DFT results

Compound	Symmetry	System	Functional	Remark	Result	expt.
Ca2 O1 Te1	#122	-	HSE06 hybrid DFT	-	ΔEf -2.25 eV per atom	-
γ-TeO2	P212121	+1.5% shear strain between [010] and [001]	r2SCAN meta-GGA	without LO-TO splitting	highest phonon wavenumber at q = 0 (without LO–TO splitting) 812 cm-1	TeO2 (P41212): highest zone-centre phonon 786 cm⁻¹ (at 85 K, by Raman scattering, on a single crystal)
InAlWO6	P-31c	+2% biaxial strain in the (0001) plane	r2SCAN+D3(BJ)-ATM	-	lowest zone-center optical phonon frequency (negative if imaginary) 104.6 cm-1; average high-frequency dielectric constant 4.680; polarization-averaged long-wavelength refractive index 2.163; signed birefringence (nε − nω) -0.139	-
Au1 In4 Sb5	#44	-	r2SCAN meta-GGA	-	DOS near EF (about ±0.4 eV) 0.410 states/eV per atom	-